Computed values

Calculations on Sc₂In₃AlN₆ [P2/m, no. 10] with PBEsol yield a volume of 11.5 A^3/atom.
Measurements on NaGdO2 (I41/amd) find a volume of 14.28 Å³/atom (diffraction). With SevenNet-l3i5 (machine-learned potential), we obtain for NaGdO2 [I41/amd] a volume of 14.6 A^3/atom.
Calculations on CaGa₃Si [I4mm, no. 107] with PBE yield a volume of 20.4 A^3/atom.
Calculations on Al₂B₃N₂P₃ [Cm, no. 8] with LDA yield a volume of 11.6 A^3/atom.
With MACE-MPA-0 (machine-learned potential), we obtain for Pb₂LaNbS₃O₃ [Pmm2, no. 25] a volume of 24.5 A^3/atom.
With PBEsol, we obtain for MgZnO₂ [P4/mmm, no. 123] a volume of 9.6 A^3/atom.
As measured, Na2PtH4 (I4/mmm) has a volume of 13.49 Å³/atom (diffraction). Calculations on Na₂PtH₄ [I4/mmm, no. 139] with r2SCAN yield a volume of 12.8 A^3/atom.
With PBE, we obtain for Ti₂SiSn [Pmn2₁, no. 31] a volume of 17.8 A^3/atom.
With PBEsol, we obtain for Zr₄AuP [P4/mcc, no. 124] a volume of 19.1 A^3/atom.
Calculations on Ti₂S₃O [Amm2, no. 38] with PBEsol yield a volume of 16.2 A^3/atom.
With r2SCAN, we obtain for Hf3AlC [Cmcm] a volume of 17.3 A^3/atom.
Measurements on Si (Fd-3m) find a volume of 20.02 Å³/atom (300 K, diffraction). Calculations on c-silicon with r2SCAN yield a volume of 20.1 A^3/atom.
With PET-OMAD-S (machine-learned potential), we obtain for Zn₆Te₃S₂Se [P4̄m2, no. 115] a volume of 23.9 A^3/atom.
Calculations on Pt2NiPd2 [Cm] with LDA yield a volume of 13.7 A^3/atom.
With r2SCAN, we obtain for In₂Ga₂P₃As [Amm2, no. 38] a volume of 23.6 A^3/atom.
With PET-OMat-S (machine-learned potential), we obtain for PdAsP [Cc] a volume of 18.9 A^3/atom.